Simulation summary

## In3Ir5S12 (space group Imma)
r²SCAN+rVV10 results
V/N: 20.1 Å³/atom

## rhombohedral LaGaO3 (space group R-3c)
DFT-r2SCAN results
V/N: 11.8 Å³/atom
expt.: volume 11.91 Å³/atom (diffraction)

## CaHf6TiCo6PtSb7As (space group R3m)
DFT-r2SCAN results
V/N: 19.3 Å³/atom

## LiZnTiWO6 (space group R3)
r²SCAN+rVV10 results
V/N: 10.2 Å³/atom

## AgRh3Se8 (space group R-3)
r²SCAN+rVV10 results
V/N: 19.2 Å³/atom

## Ti3Ir2PtBe6 (space group Immm)
DFT-r2SCAN results
V/N: 11.4 Å³/atom

## BeTiGeO5 (space group Pnma)
DFT-r2SCAN results
V/N: 9.8 Å³/atom

## PF3·2HF (space group P1)
r²SCAN+rVV10 results
V/N: 12.3 Å³/atom

## ordered Ga0.5Al0.5N (space group P3m1)
r²SCAN+rVV10 results
V/N: 10.8 Å³/atom

## Cs5BiMo4O16 (space group C2/c)
DFT-r2SCAN results
V/N: 20.2 Å³/atom

## Ba2HgSbO6 (space group Fm-3m)
r²SCAN+rVV10 results
V/N: 14.7 Å³/atom

## Mn3Ni5Sn4 (space group P-3m1)
DFT-r2SCAN results
V/N: 14.9 Å³/atom

## Re8RuOs (space group Amm2)
DFT-r2SCAN results
V/N: 14.5 Å³/atom

## LiYCd2Te4 (space group P-3m1)
r²SCAN+rVV10 results
V/N: 31.8 Å³/atom

## TcIrSi3 (space group Pbcn)
DFT-PBEsol results
V/N: 14.0 Å³/atom

## HfTiMoC3 (space group R-3m)
DFT-PBEsol results
V/N: 10.7 Å³/atom